Compound  Symmetry  experimental value  Method  Remark  Result
BiIn2P  P-4m2  -  r²SCAN  -  bulk modulus B0 47 GPa
AuPdZr2  Fm-3m  -  LDA  -  electronic DOS in a window of about ±0.2 eV centered on the Fermi energy 1.161 states/eV per atom; average electron speed at the Fermi level 3.971 10⁵ m/s
AgSc3Mg2  P4/mmm  -  r2SCAN+D3(BJ)-ATM  -  mean atomic volume 22 Å³/atom
rhombohedral barium bismuthate  R-3  BaBiO3 (monoclinic distorted perovskite, C2/m): highest zone-centre phonon 570 cm⁻¹ (Raman scattering)  r²SCAN  without LO-TO splitting  highest optical phonon frequency at Γ 518 cm-1